- zinc monoselenide, -0.8% uniaxial strain along [001]: PET-OMat-S (machine-learned potential) cell volume per atom 23.6 Å³ per atom [measured: unstrained ZnSe (F-43m): volume = 22.76 Å³/atom (diffraction)]
- RbCaAs [P4/nmm, no. 129]: PET-MAD-S 1.6 (machine-learned potential) cell volume per atom 35.0 Å³ per atom
- Ni₂ZrSi₂ [I4/mmm, no. 139]: PET-OMAD-S (machine-learned potential) cell volume per atom 13.4 Å³ per atom [measured: volume = 13.61 Å³/atom (diffraction)]
- LaAuGe [P6₃mc, no. 186], -0.8% uniaxial strain along [0001]: GGA-PBEsol cell volume per atom 22.9 Å³ per atom [measured: unstrained LaAuGe (P63mc): volume = 23.45 Å³/atom (diffraction)]
- L12 scandium trialuminide: GGA-PBEsol cell volume per atom 16.9 Å³ per atom
- pyrite-type MgSe₂: BLYP cell volume per atom 24.3 Å³ per atom
- zinc monoxide, at 8 GPa: PET-OMat-S (machine-learned potential) cell volume per atom 11.7 Å³ per atom [measured: ZnO (P63mc) at ambient pressure: volume = 11.90 Å³/atom (298 K, diffraction)]
- BaHgO₂ [R-3m, no. 166], -0.5% biaxial strain in the (0001) plane: LDA cell volume per atom 21.8 Å³ per atom [measured: unstrained BaHgO2 (P6322): volume = 20.59 Å³/atom (diffraction)]
- wurtzite BP [P63mc], +1.6% biaxial strain in the (11-20) plane: GFN1-xTB (tight binding) cell volume per atom 12.3 Å³ per atom [measured: unstrained BP (F-43m): volume = 11.68 Å³/atom (diffraction)]
- antifluorite sodium monoxide, at 10 GPa: PBE+D3 cell volume per atom 12.0 Å³ per atom [measured: Na2O (Fm-3m) at ambient pressure: volume = 14.25 Å³/atom (diffraction)]
- AgAl₃ [Cmmm, no. 65]: PET-OMAD-S (machine-learned potential) cell volume per atom 16.3 Å³ per atom
- K₄ZnAs₂ [R-3m, no. 166]: LDA cell volume per atom 33.6 Å³ per atom [measured: volume = 36.67 Å³/atom (293 K, diffraction)]
- HfSiC₂ [P3m1, no. 156], +1% uniaxial strain along [1-100]: LDA cell volume per atom 12.8 Å³ per atom
- aluminium, +1% biaxial strain in the (110) plane: MEAM (force field) cell volume per atom 16.7 Å³ per atom [measured: unstrained Al (Fm-3m): volume = 16.41 Å³/atom (diffraction)]
- RhIrAgCu [P3m1, no. 156]: PET-MAD-S 1.6 (machine-learned potential) cell volume per atom 14.3 Å³ per atom
- L12 ScPd₃ [Pm-3m, no. 221]: LDA cell volume per atom 14.9 Å³ per atom [measured: volume = 15.50 Å³/atom (diffraction)]
- ordered Na₀.₅Li₀.₅CoO₂ [R-3m, no. 166], 1 + 1 superlattice: PET-MAD-S 1.6 (machine-learned potential) cell volume per atom 8.6 Å³ per atom
- 2H-MoSSe [P63mc], +2% biaxial strain in the (0001) plane: PET-MAD-S 1.6+D3(BJ) (machine-learned potential) cell volume per atom 19.7 Å³ per atom
- ruthenium(IV) sulfide [P4₂/mnm, no. 136]: r2SCAN+D3(BJ) cell volume per atom 17.1 Å³ per atom [measured: RuS2 (Pa-3): volume = 14.72 Å³/atom (diffraction)]
- Ta₆SnSb [Pm-3, no. 200]: GGA-PBEsol cell volume per atom 18.1 Å³ per atom
- WMoIrCu [Pmm2, no. 25]: GGA-PBE cell volume per atom 14.6 Å³ per atom
- cadmium germanium nitride [R-3m, no. 166]: GGA-PBEsol cell volume per atom 11.0 Å³ per atom
- rock-salt CaTe [Fm-3m], at 0.5 GPa: LDA cell volume per atom 29.9 Å³ per atom [measured: CaTe (Fm-3m) at ambient pressure: volume = 31.93 Å³/atom (diffraction)]
- ordered In₀.₅Ga₀.₅P₀.₅As₀.₅ [P3m1, no. 156]: PW91 cell volume per atom 25.1 Å³ per atom
- rock-salt hafnium(IV) carbide, +1% biaxial strain in the (110) plane: r²SCAN cell volume per atom 12.7 Å³ per atom
- TiPdGe [F-43m]: LDA cell volume per atom 16.5 Å³ per atom [measured: TiPdGe (P-62m): volume = 15.52 Å³/atom (293 K, diffraction)]
- LiIrAl2 [Fm-3m]: r²SCAN cell volume per atom 13.6 Å³ per atom [measured: volume = 13.54 Å³/atom (diffraction)]
- B2 VRu [Pm-3m]: r²SCAN cell volume per atom 13.3 Å³ per atom [measured: volume = 13.37 Å³/atom (diffraction)]
- B₂PN [Cm, no. 8]: GGA-PBEsol cell volume per atom 8.6 Å³ per atom
- LuBi₂O₄I [P4/mmm, no. 123]: r²SCAN cell volume per atom 18.2 Å³ per atom [measured: volume = 17.89 Å³/atom (diffraction)]
- L1₁-ordered PtCu, +3% uniaxial strain along [0001]: GGA-PBEsol cell volume per atom 13.6 Å³ per atom
- SnB₃ [R-3m, no. 166]: GGA-PBEsol cell volume per atom 11.8 Å³ per atom